Simulation summary

Compound	Symmetry	Theory	Formation energy [eV/atom]	experiment
Sr2Mg(BO3)2	C2/m	r²SCAN+rVV10	-3.11	-
lithium manganese(III) oxide	Pnma, orthorhombic	r²SCAN+U+rVV10	-2.12	LiMnO2 (Pmmn): formation enthalpy = -839.4 kJ/mol (powder, 300 K)
V3PdC	Pm-3m	DFT-r2SCAN	-0.34	-
Na2BaMg2Ge2	R-3m	DFT-PBE	-0.25	-
Ca₂AsH	P-3m1, trigonal	DFT-PBE	-0.65	-
manganese(II) iodide	P4₂/nmc, tetragonal	r²SCAN+U+rVV10	-0.79	MnI2 (P-3m1): formation enthalpy = -59.3 kcal/mol (298 K)
LaGa	Pnma	DFT-r2SCAN	-0.69	-
MnSn	P6₃/mmc, hexagonal	DFT-PBE	0.16	-
CaBe(CO₃)₂	C222₁, orthorhombic	DFT-r2SCAN	-2.22	-
CeYSc₂O₆	Pmn2₁, orthorhombic	DFT-r2SCAN	-3.82	-
K₃VSe₄	Cmc2₁, orthorhombic	DFT-PBE	-1.05	-
RhGe3BAs4	P1	DFT-r2SCAN	-0.21	-
ordered CrSeBr₀.₅Cl₀.₅	P3m1, trigonal	r²SCAN+rVV10	-1.07	-
TaRe	Fd-3m, cubic	DFT-PBE	-0.17	-
anatase titanium dioxide	-	r²SCANh	-3.37	formation enthalpy = -939.7 kJ/mol (anatase, 298 K)
SrZnB2O5	Pc	DFT-PBE	-2.38	-
Sr₂Pt₁₁Au₆	R-3m, rhombohedral	DFT-r2SCAN	-0.32	-
beryllium aluminate	P-3m1, trigonal	DFT-r2SCAN	-3.18	BeAl2O4 (chrysoberyl, Pnma): formation enthalpy = -2300.8 kJ/mol (298.15 K)
CaAg₂Fe₂S₅	Cmc2₁, orthorhombic	DFT-r2SCAN	-0.75	-
LaMnNi4	P-6m2	DFT-r2SCAN	-0.23	LaMnNi4 (P6/mmm): formation enthalpy = -32 kcal/mol (298 K, aluminum solution calorimetry)
Ti₃Fe₂Co₂Sn	R-3m, rhombohedral	DFT-PBEsol	-0.42	-
LiVO2	Fd-3m	DFT-r2SCAN	-2.54	-
potassium tungstate	C2/m, monoclinic	DFT-PBE	-2.22	formation enthalpy = -2.2362 eV/atom
Ta₁₀Ni₃Ge₃	Fmm2, orthorhombic	DFT-r2SCAN	-0.33	-
Li₃SF	P6₃/mmc, hexagonal	DFT-r2SCAN	-2.09	-
SrPtCd	Pnma, orthorhombic	DFT-PBE	-0.68	-
trigonal rubidium hexafluorogermanate	-	DFT-r2SCAN	-3.01	-
potassium hexafluoroarsenate	R-3, rhombohedral	DFT-HSE06	-2.55	-
Ba₂Pt₂Zn	I4/mmm, tetragonal	DFT-r2SCAN	-0.60	-
AcBiFe₂O₆	Cm, monoclinic	r²SCAN+rVV10	-2.19	-
LaFe₄B₄	P4₂/n, tetragonal	DFT-r2SCAN	-0.25	-
Ca2ZnAl2N4	C2/c	DFT-r2SCAN	-1.11	-